Computed values

When the Ta-Fe-Pt-Pd compound TaFePtPd (#119) is calculated with mBEEF, the density of states N(E) averaged over approximately EF ± 0.2 eV is 0.562 states/eV per atom, the mean magnitude of the group velocity on the Fermi surface is 3.430 10⁵ m/s, the spin polarization P close to the Fermi level is -46.47 % and the largest single-site spin moment (m_max) is 2.405 μB.
When InBPSb (#160) (uniaxial [0001] strain of -1.5%) is calculated with MACE-MPA-0+D3(BJ) (machine-learned potential), the ΔE vs. the undeformed cell is 1.892 meV per atom and the longitudinal stress in uniaxial tension (+) or compression (−) is -1.862 GPa.
When A15 V3Sb (Pm-3n) is calculated with PBEsol+DMFT, the maximum long-time d-shell magnetic moment in the paramagnetic phase is 0.164 μB, the largest instantaneous d-shell magnetic moment is 1.907 μB and the quasiparticle mass enhancement 1/Z is 1.303.
We ran HISS+SOC on Ca3As2P (P-62m) and found that its theoretical energy band gap is 0.7 eV.
When Sr2Ca2Mg2AsP3 (#8) is calculated with HSE06 hybrid DFT, the theoretical energy band gap is 1.8 eV.
When ZrNiSn (P63mc) is calculated with MACE-MPA-0 (machine-learned potential), the ΔEf is -0.6 eV per atom.
We ran DFT-LDA on MgHfRhGa (F-43m) and found that its mean atomic volume is 16 Å³ per atom.
We ran r2SCAN meta-GGA on CsCl-type CsI (Pm-3m) (at 0.5 GPa) and found that its mean atomic volume is 47 Å³ per atom. In experiments on CsI (Pm-3m) at ambient pressure, the volume is 47.62 Å³/atom (diffraction).
We ran DFT-LDA on LaRh2Si2C (#139) and found that its ΔEf is -0.8 eV per atom.
When the Ni-Ga-Al-Sn compound Ni4GaAlSn2 (#47) is calculated with HSE06 hybrid DFT, the density of states N(E) averaged over approximately EF ± 0.2 eV is 0.194 states/eV per atom.
We ran PET-OMAD-S (machine-learned potential) on In4NP3 (#160) and found that its lowest optical phonon frequency at Γ (imaginary shown as negative) is 41.02 cm⁻¹.
When Ca2NF (I41/amd) is calculated with DFT (PBEsol), the mean atomic volume is 15 Å³ per atom.
We ran DFT (PBEsol) on Al2BAs3 (#156) (uniaxial [0001] strain of +0.5%) (remark: without LO-TO splitting) and found that its highest Γ-point phonon frequency is 624 cm⁻¹.
When CaClI (#12) (at p = 2 GPa) is calculated with HSE06+D3, the theoretical energy band gap is 5.2 eV.
We ran r2SCAN+SOC on the Ta-Sn compound Ta2Sn (#139) and found that its mean atomic volume is 19 Å³ per atom.
When HfZrMn4 (F-43m) is calculated with HSE06 hybrid DFT (remark: doubtful), the longitudinal sound speed in the polycrystalline material is 4.788 km/s, the aggregate shear-wave velocity VS is 3.189 km/s and the Debye temperature from elastic constants is 395.0 K.
When yttrium silver arsenide (YAgAs) (#187) is calculated with DFT-LDA, the density of states N(E) averaged over approximately EF ± 0.2 eV is 0.539 states/eV per atom and the mean magnitude of the group velocity on the Fermi surface is 4.555 10⁵ m/s.
When L1₁-ordered PtCu ((11-20) in-plane biaxial strain of +4.5%) is calculated with MEAM (force field), the mean atomic volume is 15 Å³ per atom.
When CdGaAlSSe3 (#1) ((001) in-plane biaxial strain of -2%) is calculated with HSE06 hybrid DFT, the theoretical lowest direct band-gap energy E_dir is 3.014 eV, the ΔE vs. the undeformed cell is 2.973 meV per atom and the average of the two in-plane principal stresses (tension taken as positive) is -0.958 GPa.
We ran PET-OMat-S (machine-learned potential) on the Ag-Sc-Ga compound AgScGa (#194) and found that its mean atomic volume is 19 Å³ per atom.
When barium gallium aluminum silicide (Ba4Ga4AlSi3) (#121) is calculated with PBEsol+D3(BJ), the density of states N(E) averaged over approximately EF ± 0.4 eV is 0.505 states/eV per atom.
When lanthanum iron silicide (LaFe2Si2) (#139) is calculated with r2SCAN meta-GGA (remark: doubtful), the lowest optical phonon frequency at Γ (imaginary shown as negative) is 134.4 cm⁻¹.
We ran r2SCAN meta-GGA on ordered Sn0.25Si0.25Ge0.5 (#156) (uniaxial [1-100] strain of +4.5%) and found that its ΔE vs. the undeformed cell is 16.70 meV per atom and its longitudinal stress in uniaxial tension (+) or compression (−) is 4.741 GPa.
When BaCO3 (#40) is calculated with DFT (PBEsol), the ΔEf is -2.3 eV per atom. When BaCO3 (Pnma) is measured, the formation enthalpy is -1213 kJ/mol (298 K).
We ran HSE06 hybrid DFT on the Au-Cu-Al compound AuCu2Al (#47) (remark: doubtful: the k-mesh, or the interpolation on it, may be too coarse) and found that its density of states N(E) averaged over approximately EF ± 0.2 eV is 0.242 states/eV per atom and its mean magnitude of the group velocity on the Fermi surface is 11.64 10⁵ m/s.
We ran DFT (PBEsol) on Ti2Pt2GeSi (#160) (remark: doubtful) and found that its ε(0) is 23.
When half-Heusler LaPtBi (#216) is calculated with DFT (PBEsol), the incompressibility is 89 GPa.
When Hg3SSe2 (#119) is calculated with Stillinger-Weber (force field), the elastic stiffness c44 is 24.66 GPa, the Poisson's ratio (Hill) is 0.339, the longitudinal sound speed in the polycrystalline material is 3.218 km/s, the aggregate shear-wave velocity VS is 1.587 km/s and the Debye temperature from elastic constants is 176.7 K.
When the Ba-Cu-In-Sn compound BaCu2InSn (#119) is calculated with PET-MAD-S 1.6 (machine-learned potential), the VRH shear modulus G is 27.97 GPa, the Hill Young's modulus EH is 71.30 GPa, the elastic stiffness c11 is 92.36 GPa, the elastic stiffness c12 is 22.91 GPa, the elastic stiffness c13 is 42.25 GPa and the elastic stiffness c33 is 75.19 GPa.
We ran DFT (PBEsol) on SrFe2C2 (I4/mmm) and found that its lowest optical phonon frequency at Γ (imaginary shown as negative) is 110.7 cm⁻¹.
When Mg2CdZnSe4 (Amm2) is calculated with PET-OMAD-S+D3(BJ) (machine-learned potential), the lowest optical phonon frequency at Γ (imaginary shown as negative) is 28.88 cm⁻¹, the average κL at 300 K is 4.008 W/m·K and the orientation-averaged phonon thermal conductivity at 300 K for isotopically pure material is 4.104 W/m·K.
When Zr2CuAs3 (P-4m2) is calculated with BEEF-vdW, the mean atomic volume is 19 Å³ per atom.